Experimentally, MoS2 (2H, P63/mmc) has a hole mass of 0.8 m_e (in the basal plane, 20 K, ARPES). When rhombohedral MoS2 is calculated with TASK, the directionally averaged hole effective mass (harmonic mean) is 0.737 m0.
We ran PBEsol on Ti2MnPt2CoAl2 (C222, no. 21) (P-4m2 order) and found that its a-axis length is 5.960 Å, its lattice parameter b is 5.985 Å, its cell length c is 6.053 Å, its crystallographic density Dx is 10.06 g/cm3 and its nearest-neighbor distance averaged over all atoms is 2.592 Å.
When Sr3Sc2O6 (I4/mmm, no. 139) is calculated with EV93, the directionally averaged hole effective mass (harmonic mean) is 1.365 m0.
When LuGaO3 (Pm-3m) is calculated with rSCAN, the formation energy per atom is -2.6 eV atom⁻¹.
We ran LAK on CaAuBi (P4/nmm, no. 129) and found that its computed electronic band gap is 0.0 eV.
We ran LAK on Lu2IrCo (P4/mmm, no. 123) (at 5 GPa) and found that its magnetic moment is 0.1 μB per atom.
We ran r²SCAN on Bi3SbV4O16 (P2, no. 3) (+0.8% biaxial strain in the (100) plane) and found that its average volume per atom is 13 Å³/atom.
When PdSe2Br6 (P-1, no. 2) is calculated with HSE06+D3, the average volume per atom is 33 Å³/atom.
We ran SOGGA on TiAu2 (I4/mmm) (+0.75% biaxial strain in the (110) plane) and found that its computed electronic band gap is 0.0 eV.
When Sc4Pt2PdNi (R-3m, no. 166) (at 8 GPa) is calculated with PET-OMAD-S (machine-learned potential), the average volume per atom is 16 Å³/atom.
When SrB6 (Pm-3m, no. 221) (-0.75% uniaxial strain along [110]) is calculated with PBEsol, the energy relative to the unstrained structure is 0.405 meV per atom and the uniaxial stress (+ tensile, − compressive) is -1.643 GPa.
We ran r²SCAN on GeSi10C5 (P3m1) (at 4 GPa) and found that its crystallographic density Dx is 3.461 g/cm3, its nearest-neighbor distance averaged over all atoms is 2.027 Å, its minimum first-shell distance around Ge is 1.868 Å, its longest Ge–X distance (X = first-shell neighbor) is 1.868 Å and its ΔV/V is -14.73 %.